GGA-PBEsol predicts that tetragonal HfTa₂N [P4/nmm, no. 129] has a volume of 15 Å³ per atom.
BEEF-vdW predicts that tetragonal SrLiSF [P4/nmm, no. 129] has a calculated smallest direct gap of 3.880 eV.
r²SCAN gives monoclinic SrHfV₂O₈ [C2/m, no. 12] a lowest optical phonon at the zone centre (negative if imaginary) of 34.45 cm⁻¹, a mean electronic relative permittivity of 3.602 and a long-wavelength refractive index (mean over directions) of 1.898.
GGA-PBEsol gives tetragonal HfPdAgSi₂ [I-4m2, no. 119] a density of states within about 0.2 eV of the Fermi level of 0.292 states/eV per atom, a shear modulus (Hill average) of 43.65 GPa, a Young's modulus (Hill average) of 120.3 GPa, an elastic constant C11 of 185.0 GPa, an elastic constant C12 of 160.7 GPa and an elastic constant C13 of 133.2 GPa.
MACE-MPA-0 (machine-learned potential) gives HfTiMnPd [P4mm] an elastic constant C44 of 47.88 GPa, a Poisson's ratio (Hill average) of 0.354, a longitudinal speed of sound in a polycrystal of 4.058 km/s, a transverse speed of sound in a polycrystal of 1.932 km/s and an elastic Debye temperature of 258.4 K.
GGA-PBEsol gives Cu2Ta3 [P-3m1] a lowest optical phonon at the zone centre (negative if imaginary) of 67.00 cm⁻¹.
r²SCAN predicts that RbK3Po2 [P-4m2] has a calculated band gap of 2.0 eV.
HSE predicts that alpha-AgGaO2 [R-3m] (+4.5% shear strain between [11-20] and [0001]) (remark: without LO-TO splitting) has a top optical phonon of 673 cm⁻¹. Measurements on unstrained AgGaO2 (3-layer polytype, R-3m) find a highest zone-centre phonon of 674 cm⁻¹ (powder, Raman).
r²SCAN+D3(BJ)-ATM predicts that GaPSSe3 [P1] has a calculated band gap of 2.0 eV.
HISS gives NbAg4 [I4/m] a calculated band gap of 0.0 eV.
HSE predicts that CrB-type NiB has a density of states within about 0.2 eV of the Fermi level of 0.191 states/eV per atom and a mean Fermi velocity of 6.981 10⁵ m/s.
HSEsol+SOC predicts that K2Ba2AsP [P-4m2] has a calculated smallest direct gap of 1.537 eV.
mBEEF predicts that cubic Cs₂NaFeCl₆ (under +1.5% shear between [001] and [110]) has a largest spin moment on one atom of 4.044 μB, an energy relative to the unstrained cell of 0.236 meV/atom and a shear stress of 0.200 GPa. As measured, unstrained Cs2NaFeCl6 (Fm-3m) has an ordered moment of 3.4 μB (for Fe, 1.5 K, neutron powder diffraction).
r²SCAN predicts that triclinic Ag₂Hg₂P₂Se₅S₃ [P1, no. 1] has a hole mass (harmonic mean over directions) of 0.714 m_e, a highest zone-centre vibration of the computed cell of 524.2 cm⁻¹ and an energy of mixing from AgHgPS4 and AgHgPSe4 in the Pc structure of 1.737 meV/atom.
LDA gives cubic Cs₂HfCl₆ [Fm-3m, no. 225] (remark: without LO-TO splitting) a top optical phonon of 335 cm⁻¹.
r²SCAN+D3(BJ) predicts that orthorhombic SiSe₂ (at p = 1 GPa) (remark: without LO-TO splitting) has a top optical phonon of 510 cm⁻¹. Measurements on SiSe2 (bulk chain structure of edge-sharing tetrahedra, Ibam) at ambient pressure find a highest zone-centre phonon of 515 cm⁻¹ (Raman).
HSE06+D3(BJ) gives Zr2TaSe4Te2 [P3m1] a volume of 24 Å³ per atom.
GGA-PBEsol gives MoGe2C3 [P3m1] an elastic constant C33 of 418.3 GPa, an elastic constant C44 of 85.27 GPa, a Poisson's ratio (Hill average) of 0.268, a longitudinal speed of sound in a polycrystal of 7.349 km/s, a transverse speed of sound in a polycrystal of 4.137 km/s and an elastic Debye temperature of 595.5 K.
r²SCAN0 gives TiSi2C3 [I-4m2] a calculated smallest direct gap of 2.588 eV.
MACE-MPA-0 (machine-learned potential) gives monoclinic InGaAl₂As₂Sb₂ [P2, no. 3] a transverse speed of sound in a polycrystal of 2.320 km/s and an elastic Debye temperature of 253.8 K.
SevenNet-0 (machine-learned potential) predicts that monoclinic PtCu₂ [C2/m, no. 12] has a volume of 13 Å³ per atom.
optB88-vdW+U predicts that Co2P2O7 [C2/m] has a largest spin moment on one atom of 2.789 μB.
PET-MAD-S 1.6 (machine-learned potential) predicts that trigonal AlGa₃P₂As₂ [P3m1, no. 156] (at p = 4 GPa) (remark: without LO-TO splitting) has a top optical phonon of 446 cm⁻¹.
GGA-PBEsol predicts that tetragonal Zn₄O₃S [I-42m, no. 121] (at p = 12 GPa) (remark: doubtful) has a mean electronic relative permittivity of 5.633 and a long-wavelength refractive index (mean over directions) of 2.373.
r²SCAN predicts that Ba2LuO3Cl [P4/nmm] (remark: without LO-TO splitting) has a top optical phonon of 583 cm⁻¹.
PET-OMat-S (machine-learned potential) predicts that MgLa2Ga3 [P4/mmm] has a bulk modulus of 50 GPa.
PET-MAD-S 1.6 (machine-learned potential) gives RbLaIn2I6 [R3] an elastic constant C44 of 4.10 GPa, a Poisson's ratio (Hill average) of 0.403, a longitudinal speed of sound in a polycrystal of 1.738 km/s, a transverse speed of sound in a polycrystal of 0.701 km/s and an elastic Debye temperature of 64.37 K.
rVV10 gives trigonal Zr₃S₅Te [P3m1, no. 156] (uniaxial [11-20] strain of +3%) a volume of 25 Å³ per atom.
PET-MAD-S 1.6 (machine-learned potential) gives Rb4MgP2 [R-3m] a volume of 41 Å³ per atom.
PET-OMat-S+D3(BJ) (machine-learned potential) gives monoclinic Li₂ThSnSe₄ [P2/m, no. 10] ((001) plane strained biaxially by -3%) an energy relative to the unstrained cell of 11.28 meV/atom and a mean in-plane stress, positive in tension of -2.620 GPa.
GGA-PBEsol predicts that orthorhombic CsRbLi₂Zn₂O₄ [C222, no. 21] has a volume of 14 Å³ per atom.
WC gives monoclinic CdMg₄S₂Te₃ [Cm, no. 8] a hole mass (harmonic mean over directions) of 0.613 m_e.